Calculated properties

zircon (ZrSiO4) / r²SCANh / atomic volume 11 Å3/atom [experimental value: volume 10.94 Å³/atom (diffraction)]
CsCl-type CsI (Pm-3m) / r²SCAN+D4 / ν_TO(Γ) 59.9 cm⁻¹ [experimental value: zone-centre TO phonon 63.7 cm⁻¹ (CsCl structure, 298 K, inelastic neutron scattering)]
Hg3Bi2S2Cl8 (C2/m, #12) / PBEsol / lattice constant a 12.963 angstrom / unit-cell parameter b 7.437 angstrom / cell length c 9.292 angstrom / β 117.81 ° [experimental value: a = 12.938, b = 7.383, c = 9.261 Å (on the paper's own axes)]
9R-RuBaO3 (R-3m, #166) / r²SCAN0 / formation enthalpy -2.1 eV/atom
CdI2-type CoBr2 / HSEsol / elastic stiffness c33 6.4 GPa / elastic stiffness c44 1.9 GPa / elastic stiffness c66 23.3 GPa
DyCuGe (P63mc) / rVV10 / lattice constant a 4.294 angstrom / cell length c 7.258 angstrom [experimental value: a = 4.231, c = 7.179 Å (polycrystal, 300 K, powder XRD)]
rock-salt NaBr (Fm-3m, #225) / HSE06+D3 (remark: without LO-TO splitting) / ω_max(Γ) 155 cm⁻¹ [experimental value: NaBr (Fm-3m): highest zone-centre phonon 135 cm⁻¹ (film, far-infrared transmission)]
calcium vanadium oxide (CaV2O6) (C2/m, #12) / LAK / formation enthalpy -2.9 eV/atom [experimental value: formation enthalpy -2330 kJ/mol (298 K)]
molybdite (MoO3) / r²SCAN+rVV10, harmonic / ω_max(Γ) with LO-TO splitting 1061 cm⁻¹
cubic TlI / PBE0 / formation enthalpy -0.7 eV/atom [experimental value: TlI (Cmcm): formation enthalpy -0.6421 eV/atom (298 K)]
alpha-MnMoO4 (C2/m) / PBE+D3 (remark: D3 may have made this false) / formation enthalpy -1.9 eV/atom [experimental value: formation enthalpy -1191.6 kJ/mol (monoclinic, 298 K)]
ruthenium silicide (Ru2Si3) (Pbcn, #60) / SCAN / atomic volume 14 Å3/atom [experimental value: volume 13.45 Å³/atom (diffraction)]
YAlO3 (Pnma) / r²SCAN / static dielectric constant 16 [experimental value: static permittivity 16 (300 K, at 10 GHz)]
srebrodolskite (Fe2Ca2O5) / r²SCANh / theoretical energy gap 2.7 eV
Zr2SnC MAX phase (P63/mmc) / LDA / lattice constant a 3.315 angstrom / cell length c 14.480 angstrom [experimental value: a = 3.358, c = 14.57 Å (211 MAX phase)]
cubic CaRbF3 / BEEF-vdW / lattice constant a 4.562 angstrom [experimental value: a = 4.455 Å]
Ho-Ir compound HoIr (Pm-3m, #221) / revPBE+D3 (remark: 4f moments left out) / magnetic moment 0.0 μB per atom
double perovskite WMgBa2O6 (Fm-3m, #225) / r²SCAN (remark: of the electrons alone, at long wavelengths) / refractive index n 2.06 / birefringence Δn 0.000
Ti2AlC MAX phase (P63/mmc) / RPBE / compression modulus 131 GPa [experimental value: bulk modulus 144 GPa (polycrystal, ultrasonic speeds of sound)]
WOF4 (P-1, #2) / PBEsol (remark: it relaxed far from the starting structure) / lattice constant a 5.823 angstrom / unit-cell parameter b 9.054 angstrom / cell length c 9.155 angstrom / unit cell angle ∠(b, c) 110.41 ° / β 91.46 ° / unit-cell parameter γ 90.55 °
otavite (CdCO3) (R-3c) / PBE0 / atomic volume 12 Å3/atom [experimental value: volume 11.39 Å³/atom (diffraction)]
Zr2Ag (I4/mmm) / r²SCANh / lattice constant a 3.268 angstrom / cell length c 11.984 angstrom [experimental value: a = 3.246, c = 12.004 Å (diffraction)]
spinel In2CdO4 / r²SCAN / lattice constant a 9.200 angstrom [experimental value: a = 9.165 Å (spinel)]
CdI2-type TiCl2 / rVV10 / atomic volume 21 Å3/atom